Simulation summary

WC run on VTe2, sheet, bilayer, parallel stacking, Te above a hollow site finished: magnetic moment per atom = 0.3 Bohr magnetons per atom
DFT-PBE run on Cd4BiAsCl2 (space group P3m1), 1 + 1 superlattice finished: density = 4.996 g/cm^3, average nearest-neighbor distance = 2.742 Å, lattice parameter along the a axis = 4.665 Å, cell length c = 14.19 Å, As–neighbour distance averaged over the 4 closest atoms = 2.663 Å, Bi–neighbour distance averaged over the 4 closest atoms = 2.797 Å
r2SCAN+D4 run on GaSe, sheet finished: ionization potential (IP) = 6.1 eV
r2SCAN+D3(BJ) run on BiSbSe3, sheet, two layers, turned 180°, Se over Sb finished: adhesion energy between the two layers = 0.310 J/m^2
DFT-PBEsol run on CdHgAs4 (space group P2221), 2/2 superlattice finished: V/N = 25 Å^3/atom
DFT-PBE run on Ta4MoWCo2 (space group P4/mmm), 1/1 superlattice finished: V/N = 16 Å^3/atom
PBE+D3 run on InSe, sheet, two monolayers stacked with a 180° twist, selenium above indium finished: ionization potential (IP) = 5.7 eV
DFT-r2SCAN run on Zr4CN3 (space group C2/m) finished: lattice parameter along the a axis = 10.84 Å, cell length b = 3.266 Å, cell length c = 5.657 Å, density = 7.052 g/cm^3, average nearest-neighbor distance = 2.296 Å, conventional unit cell angle β = 99.98 °
DFT-PBEsol run on tausonite (SrTiO3) finished: calculated bandgap energy = 1.8 eV [measured: band gap 3.2 eV (powder, photoelectrochemical photocurrent spectrum)]
DFT-PBE run on FeCoPdNi (space group Pmmm) finished: magnetic moment per atom = 1.4 Bohr magnetons per atom [measured: FeCoPdNi (alloy, Fm-3m): saturation moment per atom 1.453 μB (50 K, isothermal magnetization)]
DFT-PBE run on PtNiGe2 (space group Pmc21) finished: D(E) averaged from about 0.4 eV below to about 0.4 eV above E_F = 0.321 states/eV per atom
DFT-HSE06 run on CsSnBrCl2 (space group P4/mmm) finished: calculated bandgap energy = 1.0 eV [measured: CsSnBrCl2 (alloy, Pm-3m): band gap 2.42 eV (diffuse reflectance)]
DFT-r2SCAN run on GaB2N3 (space group P3m1) finished: V/N = 8 Å^3/atom
r2SCAN+rVV10 run on C, sheet, bilayer, parallel stacking, C over C (remark: doubtful) finished: work function = 4.3 eV
MACE-MPA-0 (machine-learned potential) run on ZnCdO2 (space group Cm) finished: V/N = 15 Å^3/atom
DFT-HSE06 run on InS, sheet, bilayer, parallel stacking, S over S finished: electron affinity χ = 4.2 eV
DFT-r2SCAN run on K4Cl2IBr (space group P2/m), 1/1 superlattice finished: electron band mass = 0.39 mₑ
DFT-r2SCAN run on SrGa2 (space group I41/amd) finished: density = 5.006 g/cm^3, average nearest-neighbor distance = 2.824 Å, lattice parameter along the a axis = 4.435 Å, cell length c = 15.31 Å, Ga–neighbour distance averaged over the 3 closest atoms = 2.557 Å
DFT (LDA) run on MoTe2, sheet finished: calculated bandgap energy = 1.2 eV
DFT-PBE run on InNaO (space group P4/mmm) finished: D(E) averaged from about 0.4 eV below to about 0.4 eV above E_F = 0.236 states/eV per atom
DFT-PBE run on Ta2NbVC4 (space group P-6m2), 1/1 superlattice finished: magnetic moment per atom = 0.1 Bohr magnetons per atom
optB86b-vdW run on VGeSe4 (space group P-3m1), 2/2 superlattice (remark: doubtful: it includes the strain energy of another functional's geometry) finished: E_form = -0.4 eV per atom
DFT-PBEsol run on CdZnAsI (space group R3m) finished: V/N = 30 Å^3/atom
DFT-PBE run on CsK3Cd2Hg2Sb4 (space group Pm), 1/1 superlattice finished: V/N = 38 Å^3/atom